Calculations on demicheleite-(Br) (BiSBr) (#62) with B3LYP (remark: it relaxed far from the starting structure) yield a lattice parameter a of 8.558 angstrom, a unit cell dimension b of 4.151 angstrom and a c-axis lattice parameter of 12.588 angstrom. Experiment gives BiSBr (Pnma) a = 8.02, b = 4.01, c = 9.7 Å (diffraction, on the paper's own axes). Calculations on dreyerite (BiVO₄) with r²SCAN0 yield a mean atomic volume of 14.1 Å^3/atom. Experiment gives it a volume of 14.63 Å³/atom (diffraction).